DFT results

hybrid DFT (HSE06) gives a 2D sheet of BiSbS3 a conduction band minimum below the vacuum level of 4.9 eV.
DFT (PBE) gives tetragonal Ca2HfMnBi4 (P-4m2, no. 115) a calculated energy band gap of 0.0 eV.
As measured, Ag (Fm-3m) at ambient pressure has a volume of 17.05 Å³/atom (293 K, diffraction). DFT (r2SCAN) gives cubic Ag (Fm-3m, no. 225) (at 7.5 gigapascals) an atomic volume of 16 Å^3/atom.
DFT (PBEsol) gives tetragonal SrTi2HfO6 (P4/mmm, no. 123) an electronic density of states near the Fermi level (within about 0.2 eV) of 0.452 states/eV per atom.
As measured, unstrained MgSiN2 (wurtzite-type superstructure, orthorhombic, Pna21) has a band gap of 5.6 eV (powder, X-ray absorption and emission spectroscopy). HSE06@PBE gives orthorhombic MgSiN2 (biaxial ε_∥ = +2%, (010) plane) a calculated energy band gap of 5.3 eV.
PW91 predicts that tetragonal CoNiSi4 (P4/mmm, no. 123) (ε_[100] = -2.25%, uniaxial) has a calculated energy band gap of 0.0 eV.
PET-OMat-S (machine-learned potential) gives rhombohedral SnZnO2 (R-3m, no. 166) (at 12 gigapascals) an atomic volume of 12 Å^3/atom.
DFT (r2SCAN) predicts that monoclinic PbTeO3 (P21/m, no. 11) (+2% strain along the [010] axis, no transverse cell relaxation) has an orientationally averaged effective hole mass (harmonic average) of 1.928 m_0, a strain energy of 1.646 meV per atom and a uniaxial stress (tension positive) of 1.801 GPa.